Calculations on the (001) surface of rock-salt AlAs (space group Fm-3m) (15.8 Å film) with DFT-PBE (remark: doubtful: it includes the strain energy of another functional's geometry) yield a surface energy of 0.4 J/m².
Calculations on a CSi₃(100) slab (space group #42) (thickness t = 8.5 Å) with PET-OMat-S (machine-learned potential) yield a surface energy of 1.2 J/m².
Calculations on the (110) surface of Pb5Se4Te (space group C2/m) (8.2 Å film) with WC yield an ionization energy of 4.6 eV.
With DFT-PBEsol, we obtain for BaSi₂ (space group #191) a lattice constant a of 4.091 Å, a lattice constant c of 4.995 Å, a density of 4.438 g/cm³, a mean distance to the nearest neighbour of 2.720 Å and a shortest distance between two atoms of 2.362 Å. As measured, BaSi2 (P6/mmm) has a = 4.39, c = 4.83 Å (diffraction). As measured, BaSi2 (orthorhombic BaSi2 type, Pnma) has a density of 3.54 g/cm³.
Calculations on a neutral Si vacancy in β-tin Si (space group I41/amd) (32-atom cell) with GFN1-xTB (tight binding) yield a density of states within about 0.4 eV of the Fermi level of 0.510 states/eV per atom.
Calculations on NaYS₂ (space group #166) with DFT-PBEsol yield a mean electronic relative permittivity of 5.391, a long-wavelength refractive index (mean over directions) of 2.322 and a birefringence (extraordinary less ordinary index) of -0.312.
Calculations on Cu₂WS₂Se₂ (space group #35) with optB88-vdW yield an electron effective mass of 1.01 electron masses.
With revPBE, we obtain for SnGeSi10 (space group Pm) (remark: doubtful: it includes the strain energy of another functional's geometry) a formation energy of 0.1 eV per atom.
With r2SCAN+rVV10, we obtain for Pt₂STe₂Se (space group #156) a density of states within about 0.4 eV of the Fermi level of 0.262 states/eV per atom.
Calculations on a neutral lutetium vacancy defect in B2 LuIr (cell size N_atoms = 32) with DFT-PBEsol (remark: doubtful: the average over energy may be far from the value at the Fermi level itself, and can even change the other way) yield a density of states within about 0.4 eV of the Fermi level of 0.345 states/eV per atom.
Calculations on a two-dimensional (2D) nanosheet of ZrCl (space group #166) (2 ML) with PBE+D3(BJ) (remark: doubtful) yield a density of states within about 0.2 eV of the Fermi level of 0.239 states/eV per atom.
Calculations on Cu₄Cd₂Sn₂Te₇S (space group #8) with PBE+D3 yield a calculated band gap of 0.0 eV.
With PBE+D3(BJ), we obtain for rhenium replacing molybdenum in WMoS₂Se₂ (space group #156) (1/4 substitution) a calculated widest gap near the Fermi level of 0.437 eV and a calculated gap between filled and empty levels of 0.000 eV. In the lab, WMoS2Se2 (alloy, P63/mmc) shows an optical gap of 1.74 eV (nanostructure, UV-Vis absorbance).
Calculations on neutral interstitial oxygen in HfZr₃O₈ (space group #121) (24-atom host supercell, chemical potentials taken from the elemental phases) with DFT-PBE (remark: doubtful: it includes the strain energy of another functional's geometry) yield a formation energy of 2.4 eV.
With DFT-r2SCAN, we obtain for tetragonal rutile SnO₂ (remark: doubtful: it includes the strain energy of another functional's geometry) a formation energy of -2.0 eV per atom. When it is measured, the formation enthalpy is -577.63 kJ/mol (tetragonal, 298 K).
With DFT-PBEsol, we obtain for K₂SbNbO₆ (space group #25) a lattice constant a of 3.979 Å, a lattice constant b of 7.929 Å and a lattice constant c of 4.005 Å.
With PET-OMat-S (machine-learned potential), we obtain for AlGa3Sb4 (space group P-43m) a volume of 30 Å³ per atom.
Calculations on Sn4S5Te3 (space group R3m) with DFT-PBE yield a bulk modulus of 30 GPa.
With DFT (LDA), we obtain for the (100) surface of ScInO3 (space group C2/m) (5.8 Å film) an ionization energy of 6.9 eV.
Calculations on Be₂AlGa₃O₈ (space group #6) with HSE06+D4 yield a calculated band gap of 4.7 eV.
With DFT-PBE, we obtain for the (001) surface of rock-salt ScSe (space group Fm-3m) (8.1 Å film) a density of states within about 0.2 eV of the Fermi level of 0.536 states/eV per atom.
With DFT-PBE, we obtain for wurtzite SiGe (space group P63mc) a volume of 22 Å³ per atom.
With DFT-PBEsol, we obtain for Al (space group #139) a density of states within about 0.4 eV of the Fermi level of 0.396 states/eV per atom, a shear modulus (Hill average) of 31.82 GPa, a Young's modulus (Hill average) of 84.53 GPa, an elastic constant C11 of 133.9 GPa, an elastic constant C12 of 55.51 GPa and an elastic constant C13 of 62.31 GPa. Experiment gives Al (Fm-3m) a shear modulus of 25 GPa (approximate). Experiment gives Al (face-centered cubic, Fm-3m) a Young's modulus of 71 GPa.
With DFT-PBE, we obtain for the (110) surface of Ba3ZnP2S (space group P4/mmm) (6.6 Å film) an ionization energy of 3.3 eV.
With DFT-r2SCAN, we obtain for kesterite Cu₂ZnSiSe₄ a calculated widest gap near the Fermi level of 1.123 eV and a calculated gap between filled and empty levels of 1.123 eV. Measurements on Cu2ZnSiSe4 (wurtz-stannite, Pmn21) find a band gap of 2.2 eV (300 K, indirect).
With DFT-PBEsol, we obtain for B33 HfNi (space group #63) a density of states within about 0.2 eV of the Fermi level of 0.644 states/eV per atom and a mean Fermi velocity of 3.371 10⁵ m/s.
With DFT-r2SCAN, we obtain for the (010) surface of Fe6Co5Ni (space group Cmmm) (5.9 Å film) a mean distance to the nearest neighbour of 2.415 Å, a distance between the film's outermost nuclei of 4.071 Å and a shortest distance between two atoms of 2.377 Å.
Calculations on a neutral iridium vacancy defect (site 3 of 4) in Ir₇Pt (space group #65) (cell size N_atoms = 32) with DFT-r2SCAN yield a mean outward shift of the defect site's first shell of neighbours of -0.026 Å and a largest shift of a host atom of 0.055 Å.
With PBE+D3(BJ), we obtain for a LiAuAsCl(010) slab (space group #59) (thickness t = 9.5 Å) (remark: doubtful: it includes the strain energy of another functional's geometry) a surface energy of 0.7 J/m².
Calculations on tellurium replacing arsenic in Al₅P₄As (space group #82) (1/4 substitution) with revPBE+D3(BJ) yield a calculated widest gap near the Fermi level of 1.442 eV and a calculated gap between filled and empty levels of 0.000 eV.
With DFT-PBE, we obtain for ScAlN₂ (space group #31) a shear modulus (Hill average) of 51.87 GPa and a Young's modulus (Hill average) of 137.0 GPa.
With LAK, we obtain for Li₆Sb₂Se₃S₃ (space group #1) (remark: doubtful: it includes the strain energy of another functional's geometry) an energy of mixing from Li3SbS3 and Li3SbSe3 in the R-3 structure of 6.156 meV/atom.